1. Al(OH)2Br·2H2O (space group C2/c): r2SCAN+rVV10 electrons per atom (filled shells, Br 4p) 5.6, band centre from the valence band top (filled shells, Br 4p) -0.27 eV
2. tetragonal PbPd₂O₄ (space group I4₁/a, #88): r²SCAN wavelength (dip in reflectance) 430 nm, reflectance (dip in reflectance) 28 %
3. tetragonal MgMn₂Pd₉ (space group P4/mmm, #123): r²SCAN mean Bader basin volume (Mg) 5.4 Å³, mean Bader basin volume (Mn) 10.8 Å³, mean Bader basin volume (Pd) 17.0 Å³
4. orthorhombic AcMg₂TaN₄ (space group Pmn2₁, #31): r²SCAN field gradient Vzz (Mg) 0.91 ×10²¹ V/m², field gradient's asymmetry (Mg) 0.61, quadrupole coupling size (Mg) 4.36 MHz, highest NQR line (Mg) 1.23 MHz, field gradient Vzz (Ac) 23.9 ×10²¹ V/m², field gradient's asymmetry (Ac) 0.30
5. rhombohedral CaSc₂TiO₆ (space group R3, #146): r²SCAN formation energy -3.58 eV/atom
6. monoclinic BaYFe₄O₇ (space group P2₁, #4): r2SCAN+U bulk over shear modulus 3.09, longitudinal sound speed 5.70 km/s, transverse sound speed 2.71 km/s, mean sound speed 3.05 km/s, Debye temperature 378 K, minimum lattice thermal conductivity 1.1 W/(m K)
7. Li2Ca (space group Fd-3m): r²SCAN interband ε2 (3 eV) 0.87, interband ε2 (5 eV) 0.42
8. hexagonal YbMg₂Cu₉ (space group P6₃/mmc, #194): r²SCAN states at Fermi level with spin-orbit coupling 0.54 per eV per atom
9. monoclinic TlBeGaBr₄ (space group P2₁/m, #11): r2SCAN+rVV10 shifted to the HSE06 gap refractive index at long wavelengths 2.12, electronic permittivity 4.47, refractive index at 589 nm 2.20, birefringence at long wavelengths 0.080, birefringence at 589 nm 0.090, Abbe number 18
10. rhombohedral Li₂NiCoF₆ (space group R3, #146): r2SCAN+U volume 10.2 Å³/atom
11. orthorhombic LiEuSb (space group Pnma, #62): r2SCAN+rVV10 formation energy -1.12 eV/atom
12. Ag2WO4 (space group Pnnm): r²SCAN gap slope with pressure -159 meV/GPa, theoretical gap slope with log volume 8.62 eV, theoretical least direct gap slope with log volume 8.15 eV, hydrostatic bulk modulus 54.3 GPa
13. cubic sodium polonide (space group Fm3̄m, #225): r2SCAN with spin–orbit coupling valence split off energy 2.34 eV, valence spin splitting 0.00 meV, valence spin splitting coefficient α 0.00 eV Å, conduction spin splitting 0.00 meV, conduction spin splitting coefficient α 0.00 eV Å
14. monoclinic Mg₂ZrTa₃N₆ (space group C2/m, #12): r²SCAN volume 10.7 Å³/atom
15. rhombohedral Zr₃NbFe₈ (space group R3m, #160): r²SCAN states at the Fermi level per eV per atom of its element (Zr 4d) 0.58, states at the Fermi level per eV per atom of its element (Nb 4d) 1.21, states at the Fermi level per eV per atom of its element (Fe 3d) 0.47
16. tetragonal NiRhIn₂ (space group P4/mmm, #123): r²SCAN field gradient Vzz (Ni) -1.04 ×10²¹ V/m², field gradient's asymmetry (Ni) 0.00, quadrupole coupling size (Ni) 4.07 MHz, highest NQR line (Ni) 2.03 MHz, field gradient Vzz (Rh) 1.95 ×10²¹ V/m², field gradient's asymmetry (Rh) 0.00
17. finnemanite (Pb₅As₃O₉Cl): r²SCAN density 7.24 g/cm³ [lab value: density = 7.3 g/cm³ (finnemanite, calculated from X-ray cell)]
18. Mg2In3CrS8 (space group R-3m): r2SCAN shifted to the HSE06 gap theoretical onset above band gap 0.33 eV, onset of direct absorption at 10 per μm 3.40 eV, direct absorption at 589 nm 0.00 per μm, efficiency of an ideal solar cell 0.5 μm thick by direct absorption 5.5 %
19. hexagonal ScHf₃ (space group P6₃/mmc, #194): r²SCAN colour CIELAB (L*) 79, colour CIELAB (a*) -6, colour CIELAB (b*) 0.00, colour CIELAB (C*) 6
20. FrBi4F13 (space group I-4): r²SCAN electron effective mass 2.00 m_e
21. orthorhombic disilver chromate: r²SCAN shear modulus 10.8 GPa, Young's modulus 30.7 GPa, Poisson ratio 0.42, density 5.74 g/cm³, hydrostatic bulk modulus 64.7 GPa, universal anisotropy index 1.8 [lab value: density = 5.625 g/cm³ (orthorhombic), bulk modulus = 52 GPa (powder, 295 K, X-ray diffraction in a diamond-anvil cell to 3.5 GPa)]
22. orthorhombic Rb₂CrBr₄Cl₂ (space group Cmme, #67): r2SCAN+U+rVV10 shifted to the HSE06 gap theoretical onset above band gap 0.03 eV, onset of direct absorption at 10 per μm 0.32 eV, direct absorption at 589 nm 2.9 per μm, efficiency of an ideal solar cell 0.5 μm thick by direct absorption 4.4 %
23. orthorhombic La₂Pd₆Si (space group Immm, #71): r²SCAN absorption of a small sphere in water (400 to 700 nm) 16 μm²/μm³, absorption of a small sphere in water (700 to 1350 nm) 5.7 μm²/μm³
24. cubic ThAg₅ (space group F4̄3m, #216): r²SCAN states at the Fermi level per eV per atom of its element (Th 6d) 1.12, states at the Fermi level per eV per atom of its element (Th 5f) 0.54, states at the Fermi level per eV per atom of its element (Ag 4d) 0.068
25. triclinic NaFe₄Mo₅O₂₀ (space group P1̄, #2): r2SCAN+U Neel temperature 12 K, mean field temperature 31 K, Curie Weiss temperature 13 K, magnon bandwidth 6.9 meV, fastest magnon speed 0.63 km/s, slowest magnon speed 0.17 km/s
26. tetragonal Nb₂Cr (space group I4/mmm, #139): r²SCAN states at the Fermi level 0.94 per eV per atom
27. tetragonal Sr₂Cu₃ZnAs₄ (space group P4̄m2, #115): r²SCAN quadrupole coupling size (Zn) 1.17 MHz, highest NQR line (Zn) 0.352 MHz
28. Li2Ni3TeO8 (space group C2/m): r2SCAN+U shifted to the HSE06 gap theoretical onset above band gap 0.27 eV, onset of direct absorption at 10 per μm 2.25 eV, direct absorption at 589 nm 3.7 per μm, efficiency of an ideal solar cell 0.5 μm thick by direct absorption 17.7 %
29. tetragonal Mg₃ZrRh₄ (space group P4/mmm, #123): r²SCAN shear modulus 71.1 GPa, Young's modulus 183 GPa, Poisson ratio 0.29, density 7.75 g/cm³, hydrostatic bulk modulus 142 GPa, universal anisotropy index 0.02
30. SrCaMgF6 (space group P-31c): r²SCAN quadrupole coupling size (Ca) 2.79 MHz, highest NQR line (Ca) 0.597 MHz, field gradient Vzz (Mg) 0.25 ×10²¹ V/m², field gradient's asymmetry (Mg) 0.00, quadrupole coupling size (Mg) 1.22 MHz, highest NQR line (Mg) 0.365 MHz
31. tetragonal Cu₂FeInTe₄ (space group I4̄, #82): r2SCAN+rVV10 elastic constant (C16) 0.0 GPa
32. tetragonal CsTlSnCl₄ (space group I4mm, #107): r2SCAN+rVV10 band centre from the valence band top (filled shells, Sn 5s) -5.51 eV, electrons per atom (filled shells, Sn 5p) 1.4, electrons per atom (filled shells, Cl 3p) 5.5, band centre from the valence band top (filled shells, Cl 3p) -3.60 eV